Calculated properties

[r2SCAN+rVV10] SnBiSbTe₄ (R3m): N(E) within ~0.2 eV of EF = 0.222 states/eV per atom
[PBEsol] Na2CdSnS4 (I-42m): ρ_calc = 3.876 g/cm³, avg. NN distance rNN = 2.596 angstrom, cell parameter a = 7.270 angstrom, cell length c = 6.571 angstrom, average S-site bond length (2 nearest neighbors) = 2.493 angstrom
[PBEsol] Hf₂SnSiO₈ (I-4m2): average volume per atom = 11.8 Å^3/atom
[PBEsol] InGa₅N₆ (indium gallium nitride) (Cm), (001) plane strained biaxially by +1.5%: longest center-to-vertex distance in the N coordination polyhedron = 2.132 angstrom, εzz (z normal to the (001) plane) = -1.208 %
[SevenNet-l3i5 (machine-learned potential)] MnFePtNi (Pmmm): bulk elastic modulus = 157 GPa
[PBE] In2PSb (R-3m): ΔEf = 0.02 eV/atom
[SevenNet-0 (machine-learned potential)] InB₇N₈ (Cmm2) (remark: doubtful: it includes the strain energy of another functional's geometry): ΔEf = -0.79 eV/atom
[PBE+D3] trigonal Te (P3121), +2.4% biaxial strain in the (0001) plane, other dimensions held (remark: without LO-TO splitting): highest phonon wavenumber at q = 0 (without LO–TO splitting) = 127 cm⁻¹ [measured: unstrained Te (P3221): highest zone-centre phonon 141 cm⁻¹ (Raman at room temperature)]
[PBEsol] CuBr (copper(I) bromide) (Pa-3), at p = 2 GPa: cell parameter a = 6.709 angstrom, ρ_calc = 6.310 g/cm³, avg. NN distance rNN = 2.405 angstrom, shortest Br–neighbor distance in the first coordination shell = 2.405 angstrom, longest center-to-vertex distance in the Br coordination polyhedron = 2.596 angstrom, relative volume change = -2.896 % [measured: CuBr (F-43m) at ambient pressure: density 5.05 g/cm³]
[SevenNet-l3i5 (machine-learned potential)] Sc₂GeSiO₇ (Cm): average volume per atom = 12.3 Å^3/atom
[revPBE] RuIrCu6Al8 (Cmmm), +0.5% uniaxial strain along [100]: average volume per atom = 13.7 Å^3/atom
[PBE] BaNCSCl (P21/m), +1.5% uniaxial strain along [010]: strain energy per atom = 0.420 meV per atom, axial stress under uniaxial loading (tensile positive) = 0.394 GPa
[PBE] BaCr2Sb2S (P4/mmm), on the lattice of BaTi2Sb2S: calculated energy band gap = 0.00 eV
[PBEsol] GaAlBN₃ (P3m1): calculated energy band gap = 3.02 eV
[PET-OMat-S (machine-learned potential)] RuPdSi₂ (ruthenium palladium silicide) (P2₁): average volume per atom = 13.5 Å^3/atom
[revPBE] Co-Fe compound CoFe (Pm-3m), at p = 6 GPa: average volume per atom = 11.5 Å^3/atom [measured: CoFe (Pm-3m) at ambient pressure: volume 11.66 Å³/atom (diffraction)]